DFT results

## CoGa3 in P42/mnm, No. 136
HSEsol results
spin moment per Co atom: 0.00 Bohr magnetons

## rock-salt TaC in Fm-3m
revPBE results
formation energy: -0.56 eV per atom
measured: formation enthalpy = -144.1 kJ/mol (compiled thermochemical value)

## reedmergnerite (NaSi3BO8)
MS2 results
compression modulus: 75 GPa
measured: bulk modulus = 68.7 GPa (triclinic feldspar, B ordered in T1o, high-pressure powder X-ray diffraction)

## In4(P2S6)3 in P21/c
BLYP results
remark: it relaxed far from the starting structure
volume per atom: 46.2 Å³/atom
measured: volume = 22.39 Å³/atom (diffraction)